First-principles data

## La₂MnTiO₆ in #14
r2SCAN+U results
atomic volume: 12.8 Å3/atom

## KCaSiB₇ in #26
DFT-r2SCAN results
ρ: 2.51 g/cm3
cohesive energy per atom: 5.33 eV atom⁻¹
DOS(EF): 0.106 per eV per atom

## cubic Na₃SbSe₄ in #217
DFT-PBE results
ρ: 3.89 g/cm3
E_compound − E_competing phases: 15 meV per atom
cohesive energy per atom: 2.78 eV atom⁻¹

## Cs₂HgZnF₆ in #225
DFT-HSE06 results
theoretical direct gap Eg^dir: 3.78 eV
ρ: 6.24 g/cm3
E_compound − E_competing phases: 6 meV per atom

## Sr₂TaVO₆ in #87
r2SCAN+U results
ρ: 6.71 g/cm3
E_compound − E_competing phases: -46 meV per atom

## Te in #221
DFT-PBE results
ΔEf: 0.04 eV atom⁻¹
observed: Te (amorphous): formation enthalpy 2.7 kcal/mol (298 K, relative to crystalline Te)

## PdGeI₆ in #146
DFT-HSE06 results
theoretical electronic band gap: 0.52 eV

## LuRh₃In₂ in #191
DFT-r2SCAN results
net magnetic moment μ: 0.00 Bohr magnetons per atom

## KFeO2 in Pna21
DFT-r2SCAN results
ΔEf: -1.80 eV atom⁻¹
observed: KFeO2 (Pbca): formation enthalpy -691 kJ/mol (298 K, thermochemical tables)

## TmCuAs₂ in #129
DFT-r2SCAN results
atomic volume: 18.1 Å3/atom
observed: volume 18.15 Å³/atom (295 K, diffraction)

## CsMgPdF₅ in #74
r2SCAN+rVV10 results
rigidity modulus: 16 GPa
elastic modulus: 44 GPa

## CaSiO₂(OH)₂ in #43
r2SCAN+rVV10 results
net magnetic moment μ: 0.00 Bohr magnetons per atom